Calculated properties

Formula  Space group  System  Method  Remark  Volume [Å³ per atom]  measured
Ni2Pt2W  No. 12  -  DFT (PBEsol)  -  13.2  -
Cu4PbSrO6  No. 12  -  SevenNet-0 (machine-learned potential)  -  13.8  -
C16H10ZnN4O2  No. 2  -  r²SCAN+D3(BJ)  doubtful: it relaxed to a cell whose proportions differ from the given one's by over 8%  9.7  -
La4PTe2Se  P2/m  -  r2SCAN meta-GGA  -  31.1  -
Ni3Ti2Si4  No. 164  -  OFR2  -  14.0  -
PbSnFe  No. 46  spin-restricted  DFT (PBEsol)  -  18.9  -
Mn2TiP2  No. 139  -  DFT (PBEsol)  -  12.3  -
HgLi2SiS2Se2  No. 40  -  PET-OMat-S (machine-learned potential)  -  23.3  -
Zr3Se2Te4  P-3m1  -0.75% biaxial strain in the (0001) plane  r²SCAN+rVV10  -  28.7  -
TiRb2BrCl5  No. 107  ε_[110] = +1.5%, uniaxial  DFT (PBEsol)  -  27.9  -
B7N4P3  I-4m2  -  HSE06 hybrid DFT  -  8.0  -
SiGe4  No. 166  biaxially strained by -2% in the (11-20) plane  MACE-MPA-0 (machine-learned potential)  -  22.1  -
In3Sc4N7  No. 139  biaxially strained by +1% in the (001) plane  r2SCAN meta-GGA  -  12.2  -
Mg2PbSe2Te  No. 156  -  r²SCAN0  -  24.8  -
NiAs-type beryllium telluride  -  under 20 GPa pressure  HSE03  -  15.7  -
dicobalt carbide  No. 58  ε_[001] = -1.6%, uniaxial  DFT (PBEsol)  -  8.8  unstrained Co2C (Pnnm): volume 9.38 Å³/atom (diffraction)